With HSE06@PBE, we obtain for a neutral Se vacancy (site 2 of 3) in WMoSe3Te (space group P3m1) (24-atom cell) a calculated largest energy gap near the Fermi level of 0.843 eV and a calculated gap between the highest occupied and lowest unoccupied levels of 0.843 eV.
Calculations on Ti6MoWC2N2 (space group C2, monoclinic) with r2SCAN yield a V/N of 12.8 Å3/atom.
Calculations on the (11-20) surface plane of ordered In0.5Ga0.5N (space group P3m1, trigonal) (6.7 Å thick layer) with HSE06@PBE yield an electron affinity of 4.39 eV.
With PBE, we obtain for the (11-20) surface plane of PbSnTe2 (space group R-3m, rhombohedral) (6.9 Å thick layer) an electron work function of 4.38 eV.
Calculations on neutral Te_Se (3-fold site) in a sheet of GeSb2Se2Te2 (28-atom simulation cell) with PBEsol (remark: doubtful) yield an electron affinity of 5.20 eV.
With PBEsol, we obtain for Pt_Rh in MoRh (space group R-3m, rhombohedral) (-1% (0001) biaxial strain ({111} of the parent cubic lattice), 1 out of 16 replaced) a unit cell dimension a of 2.694 Å, a lattice parameter c of 13.54 Å, a mean dopant–neighbour distance over the 12 closest atoms of 2.732 Å and a lattice volume change on a per-atom basis of 0.177 %.
With HSE06@PBE, we obtain for the (11-20) surface plane of Al3As2Sb (space group P3m1, trigonal) (6.2 Å thick layer) an electron affinity of 4.82 eV.
Calculations on Zn4Se3O (space group Amm2) with PBE yield a calculated density of 4.999 g/cm^3, an average nearest-neighbor distance ⟨dNN⟩ of 2.261 Å, a unit cell dimension a of 3.872 Å, a cell parameter along the b axis of 9.719 Å, a lattice parameter c of 9.080 Å and a mean interatomic distance between oxygen and its 4 nearest neighbouring atoms of 2.124 Å.
With PBE+D3, we obtain for the (111) surface plane of fluorite-type LuH2 (5.8 Å thick layer) (remark: doubtful: it includes the strain energy of another functional's geometry) a specific surface energy of 1.26 J m⁻².
Calculations on neutral Vac_As in GaAlNAs (space group R3m, rhombohedral) (28-atom supercell, referenced to the pure elements) with MACE-MPA-0 (machine-learned potential) yield a defect formation enthalpy ΔHf of 0.12 eV.
Calculations on the (001) surface of W2Mo (space group I4/mmm) (9.4 Å film) with PBEsol yield an electron work function of 4.25 eV.
With LDA, we obtain for S_Se in 1T-TiSe2 (space group P-3m1, trigonal) (1 out of 18) (remark: doubtful: it includes the strain energy of another functional's geometry) an energy of substitution of -0.68 eV.
In the lab, Li4GeO4 (Cmcm) shows a volume of 9.60 Å³/atom (diffraction). Calculations on Li4GeO4 (space group Cmcm, orthorhombic) with LDA yield a V/N of 9.4 Å3/atom.
Calculations on a two-dimensional (2D) nanosheet of WSSe (space group P3m1, trigonal) (4L) with PBE+D3(BJ) yield a cleaving energy of 0.65 J m⁻².
Calculations on the (110) surface plane of TiNbRu2 (space group Fm-3m, cubic) (8.7 Å thick layer) with LDA yield a calculated electronic band gap of 0.00 eV.
With PBEsol, we obtain for MoB4 (space group Immm) a density of states within about 0.2 eV of the Fermi energy of 0.080 states/eV per atom, an arithmetic mean of the Voigt and Reuss shear moduli of 252.8 GPa and a modulus of elasticity (Hill average) of 588.4 GPa.
With PBE, we obtain for neutral N_i in HfZr2N3 (space group P-3m1, trigonal) (24-atom simulation cell) a density of states within about 0.4 eV of the Fermi energy of 0.258 states/eV per atom.
Calculations on a neutral S interstitial in MnS (space group I-4m2) (32-atom cell) with r²SCAN+rVV10 yield a total spin moment ms of the cell of 0.000 μ_B and a largest single-site spin moment (m_max) of 4.184 μ_B.
Calculations on the (11-20) surface of PbMgSSe (space group R3m) (6.0 Å film) with PBE yield an ionization potential (IP) of 4.42 eV.
With PBEsol, we obtain for ordered Ga0.5Al0.5 (space group Cmmm, orthorhombic) a density of states within about 0.2 eV of the Fermi energy of 0.387 states/eV per atom.
Calculations on the (100) surface plane of ordered Ge0.5Si0.5O2 (space group Pmn2_1, orthorhombic) (5.6 Å thick layer) with PBEsol yield a calculated electronic band gap of 2.87 eV.
With r2SCAN, we obtain for a two-dimensional (2D) nanosheet of MoPI (space group P6_3mc, hexagonal) (1 ML) a calculated electronic band gap of 0.00 eV.
With PBE, we obtain for In3Ga3As2P3Sb (space group Pm) an E_form of -0.23 eV/atom.
With PBE, we obtain for the (100) surface plane of PtBi2 (space group I4/mmm, tetragonal) (8.5 Å thick layer) an electron work function of 4.34 eV.
With PBE, we obtain for the (010) surface plane of ScIn2AlN4 (space group Cm, monoclinic) (5.1 Å thick layer) an electron affinity of 3.86 eV.
With PBE, we obtain for the (11-20) surface plane of Sn2CSi (space group P3m1, trigonal) (7.8 Å thick layer) an ionization potential (IP) of 4.70 eV.
Calculations on neutral Vac_Se (site 1 of 4) in a sheet of BiSb3Se4Te2 (20-atom supercell, referenced to the pure elements) with rev-vdW-DF2 (remark: doubtful: it includes the strain energy of another functional's geometry) yield a defect formation enthalpy ΔHf of 1.33 eV.
When ZrAl3 (phase not stated) is measured, the work function is 3.31 eV (1400 K, approximate). With PBEsol, we obtain for the (100) surface plane of D023 ZrAl3 (space group I4/mmm, tetragonal) (4.0 Å thick layer) an electron work function of 4.00 eV.
With r2SCAN, we obtain for neutral Hf_Zr in HfZrMo2Si2 (space group Pmc2_1, orthorhombic) (24-atom supercell, referenced to the pure elements) a defect formation enthalpy ΔHf of 0.07 eV.
Calculations on the (10-10) surface plane of Al5GaN6 (space group P31m, trigonal) (14.1 Å thick layer) with HSE06@PBE yield a calculated electronic band gap of 4.24 eV.
Calculations on a two-dimensional (2D) nanosheet of WMoTe3S with optB88-vdW (remark: doubtful) yield an electron work function of 5.17 eV.
With LDA, we obtain for neutral Va_O (site 1 of 4) in WTi2VO8 (space group Cmm2, orthorhombic) (24-atom supercell, referenced to the pure elements) (remark: doubtful: it includes the strain energy of another functional's geometry) a defect formation enthalpy ΔHf of 5.56 eV.